DFT results

Crystal; Space group; Case; Functional; Remark; Result; experimental value
B1 Co1; Cmcm, no. 63; [010], [100] shear strain component = +1.12%; PBEsol; -; lowest zone-center optical phonon frequency (negative if imaginary) 202.7 cm-1; -
B1 CdS; -; [001] axis strained uniaxially by +3%; PET-OMAD-S (machine-learned potential); without LO-TO splitting; highest-frequency Γ mode without LO–TO splitting 162 cm-1; CdS (F-43m): highest zone-centre phonon = 246 cm⁻¹ (film, 4.1 nm, 100 K, in situ resonant Raman)
Hf1 Hg2 Zr3; P4mm, no. 99; using the HfZr3Pt2 cell parameters; PET-OMAD-S (machine-learned potential); without LO-TO splitting; highest-frequency Γ mode without LO–TO splitting 223 cm-1; -
Ir1 Se1 Si1; P2_1/c, no. 14; using the IrSiTe cell parameters; HSE06; -; calculated E_g 1.40 eV; -
Cu1 Mo1; Amm2, no. 38; using the MoAg cell parameters; LAK; -; density of states within about 0.2 eV of the Fermi energy 0.639 states/eV per atom; -
TeP2O6F2; P-3; -; mTASK; doubtful; electron effective mass m* 1.73 mₑ; -
Sc1 Te2; P-1, no. 2; -; PET-OMat-S (machine-learned potential); -; highest Γ-point phonon frequency of the simulation cell 234.0 cm-1; -
Ca2 F2 S1; P-3m1, no. 164; [0001], [1-100] shear strain component = +1.5%; PBEsol; without LO-TO splitting; highest-frequency Γ mode without LO–TO splitting 326 cm-1; -